DFT (r2SCAN) predicts that Zr substituting for Ca in CaWO4 [I41/a] (12.5% Zr) has a net spin moment of the cell of 2 μB.

SevenNet-l3i5 (machine-learned potential) predicts that HfNb4N5 [I4/m] has an elastic constant C44 of 79.51 GPa, a Poisson's ratio (Hill average) of 0.353, a longitudinal speed of sound in a polycrystal of 6.678 km/s, a transverse speed of sound in a polycrystal of 3.182 km/s and an elastic Debye temperature of 476.1 K.

DFT-PBEsol predicts that cadmium at the copper position in CoCuAl [F-43m] (1 out of 16) has a density of states within about 0.4 eV of the Fermi level of 1.099 states/eV per atom, a spin polarisation near the Fermi level of -5.14 %, a net spin moment of the cell of 0.657 μB and a largest spin moment on one atom of 0.630 μB.

vdW-DF-C09 gives the Ba2PI(11-20) surface [R-3m] (film thickness 7.0 Å) an ionization energy of 2.4 eV.

TASK predicts that a neutral Sn vacancy (6-fold site) in a sheet of Sn2S3 (30-atom cell) (remark: doubtful) has an electron affinity of 4.1 eV.

HSE12s gives HfNb2MoC4 [C2/m] a density of states within about 0.2 eV of the Fermi level of 0.338 states/eV per atom.

DFT (r2SCAN) predicts that a neutral O vacancy in UV2O6 [P-31m] (27-atom cell) (remark: doubtful) has a density of states within about 0.4 eV of the Fermi level of 0.421 states/eV per atom and a spin polarisation near the Fermi level of 99.90 %.

DFT (r2SCAN) gives a neutral sulfur vacancy defect (next to 1 H) in HSbS2 [P-1] (32 atoms/cell) a calculated widest gap near the Fermi level of 1.625 eV and a calculated gap between filled and empty levels of 1.625 eV.

r²SCAN+D3(BJ) predicts that a sheet of Ga2TeS [P63mc] (4 layers) (remark: doubtful) has an ionization energy of 3.7 eV.

PET-OMat-S (machine-learned potential) gives Pt2ZnGa2 [P4/mbm] a volume of 16 Å³/atom.

DFT (r2SCAN) predicts that a neutral zinc vacancy defect (site 3 of 4) in CdZnO2 [Cm] (32 atoms/cell) has a mean outward shift of the defect site's first shell of neighbours of 0.481 Å and a largest shift of a host atom of 1.129 Å.

hybrid DFT (HSE06) predicts that Ca2ZrPt3Ge4 [P-4m2] has a density of states within about 0.4 eV of the Fermi level of 0.354 states/eV per atom.

hybrid DFT (HSE06) predicts that a neutral oxygen vacancy defect (site 5 of 8) in HfNbTi2O8 [Pmm2] (24 atoms/cell) has a density of states within about 0.4 eV of the Fermi level of 0.193 states/eV per atom.

rev-vdW-DF2 predicts that niobium at the hafnium position in Hf2Ge [I4/mcm] (1 out of 16) has a density of states within about 0.4 eV of the Fermi level of 0.404 states/eV per atom.

hybrid DFT (HSE06) predicts that the Cd3Zn2Se2Te3(100) surface [Imm2] (film thickness 6.5 Å) has a mean distance to the nearest neighbour of 2.616 Å, a distance between the film's outermost nuclei of 5.011 Å and a shortest distance between two atoms of 2.430 Å.

DFT-PBEsol gives Mg2CdZnSe4 [Cm] a volume of 26 Å³/atom.

PBEsol+D3 predicts that the BaCu2Se2(11-20) surface [P-3m1] (film thickness 10.4 Å) has a calculated band gap of 0.5 eV. As measured, bulk BaCu2Se2 (Pnma) has a band gap of 1.63 eV (diffuse reflectance).

hybrid DFT (HSE06) gives Ca2LaYGa4Ge4 [C2/m] a formation energy of -0.6 eV/atom.

WC predicts that mercury at the indium position in In4AlAs5 [I-4] (1 out of 16) (remark: doubtful: it includes the strain energy of another functional's geometry) has a substitution energy of 1.1 eV.

HISS predicts that the Zn2Al7(10-10) surface [P-31m] (film thickness 8.5 Å) has a work function of 3.8 eV.

DFT (r2SCAN) predicts that a neutral aluminum vacancy defect (14-fold site) in Pd4CuAl3 [P4/mmm] (32 atoms/cell) has a density of states within about 0.4 eV of the Fermi level of 0.332 states/eV per atom.

hybrid DFT (HSE06) predicts that lutetium at the barium position in Ba2IrO4 [I4/mmm] (1 out of 10) has a density of states within about 0.4 eV of the Fermi level of 0.305 states/eV per atom.

DFT (LDA) gives Zn substituting for C in CuBC4N4 [P-43m] (1 in 16) a net spin moment of the cell of 2 μB and a largest spin moment on one atom of 1.544 μB.

DD-RSH-CAM predicts that antimony at the phosphorus position in Na2BaMgP2O8 [P-3] (dopant: Sb, 25%) has a calculated widest gap near the Fermi level of 7.769 eV and a calculated gap between filled and empty levels of 7.769 eV.

r²SCAN+SOC predicts that the Ca2ScPd3(110) surface [P4/mmm] (film thickness 9.5 Å) has a density of states within about 0.2 eV of the Fermi level of 0.429 states/eV per atom.

r²SCAN+SOC gives the Sc2InSe(11-20) surface [R-3m] (film thickness 7.3 Å) a work function of 3.3 eV.

PET-OMat-S (machine-learned potential) gives Ni6AuAg3In2 [P3m1] a volume of 16 Å³/atom.

hybrid DFT (HSE06) predicts that a sheet of TlGeF2Br [P21/m] (3 layers) has an ionization energy of 6.4 eV.

DFT-PBEsol predicts that phosphorus at the antimony position (site 1 of 3) in Au5Sb3 [Pmm2] (1 out of 12) has a lattice constant a of 7.257 Å, a lattice constant b of 7.906 Å, a lattice constant c of 2.934 Å, a mean distance from the doped site to its 6 nearest neighbours of 2.636 Å and a change in volume per atom of -1.073 %.

DFT (LDA) predicts that beta-NaS has a shear modulus (Hill average) of 17.06 GPa, a Young's modulus (Hill average) of 43.50 GPa, an elastic constant C11 of 60.02 GPa, an elastic constant C12 of 30.15 GPa, an elastic constant C13 of 14.14 GPa and an elastic constant C33 of 55.85 GPa.

DFT (r2SCAN) gives substitutional nickel in Au [Im-3m] (dopant: Ni, 3.12%) a lattice constant a of 3.266 Å, a mean distance from the doped site to its 8 nearest neighbours of 2.720 Å and a change in volume per atom of -0.772 %.

vdW-DF2 gives tin at the indium position (site 1 of 4) in Mg2In9Ga [P4/mmm] (dopant: Sn, 11.1%) a density of states within about 0.4 eV of the Fermi level of 0.509 states/eV per atom.